## Ti3SnS8 in C2/m
r2SCAN+D3(BJ) results
volume: 20.2 Å³ per atom

## Ga2In2As3Sb in P3m1, +1.6% uniaxial strain along [1-100]
r2SCAN results
volume: 27.4 Å³ per atom

## Zn4Cd4S7Se in P3m1
PET-OMat-S (machine-learned potential) results
volume: 23.5 Å³ per atom

## InTe in Fm-3m
HISS results
volume: 29.8 Å³ per atom
measured: volume 29.22 Å³/atom (diffraction)

## RuPtNi2Ge2 in P4mm
PET-OMat-S (machine-learned potential) results
volume: 13.6 Å³ per atom

## Ru3As7P5 in P1
r2SCAN results
volume: 17.6 Å³ per atom

## ordered Mg0.8Zn0.2O in I4/m, +0.5% biaxial strain in the (100) plane
rigid-ion Morse (force field) results
volume: 9.5 Å³ per atom

## Pb2SnPd6Ca3 in Immm
MACE-MPA-0 (machine-learned potential) results
volume: 20.3 Å³ per atom

## Bi6Ga5In in P3m1, at 2 GPa
r2SCAN+rVV10 results
volume: 31.3 Å³ per atom

## Bi2Sc6SbS3 in C2/m
LDA results
volume: 20.4 Å³ per atom

## PbHgCs2Se4 in I-4
PET-OMAD-S (machine-learned potential) results
volume: 36.2 Å³ per atom

## SnW2S5Te in Cm
optPBE-vdW results
volume: 22.9 Å³ per atom

## Sr2SiO4 in P21/m, at 4 GPa
PBEsol results
volume: 13.8 Å³ per atom

## ordered Sn0.5Si0.125Ge0.375 in Cm, -0.5% uniaxial strain along [001]
r2SCAN+rVV10 results
volume: 27.9 Å³ per atom

## Al6N2P2SbAs in P1
r2SCAN results
volume: 17.9 Å³ per atom

## GaPtYSc in Amm2
HSE06 results
volume: 21.1 Å³ per atom

## rock-salt InP
PBEsol results
volume: 20.3 Å³ per atom
measured: InP (F-43m): volume 25.03 Å³/atom (diffraction)

## In5P2Bi3 in I-4m2
r2SCAN+D3(BJ)-ATM results
volume: 32.5 Å³ per atom

## BaSr3Al8 in P3m1
OFR2 results
volume: 23.7 Å³ per atom

## Al2CuAgTe4 in I-42m
HSE06 results
volume: 29.1 Å³ per atom

## ZrHf2S3Se3 in P3m1, at 2 GPa
r2SCAN+D3(BJ) results
volume: 22.7 Å³ per atom

## InCoMn2 in F-43m, -1.5% biaxial strain in the (111) plane
r2SCAN results
remark: not the ground state
volume: 14.4 Å³ per atom

## Cd3MgSeTe3 in R3m
PET-MAD-S 1.6 (machine-learned potential) results
volume: 33.0 Å³ per atom

## SC16 GaAs in Pa-3
GAM results
volume: 23.3 Å³ per atom
measured: GaAs (F-43m): volume 22.59 Å³/atom (diffraction)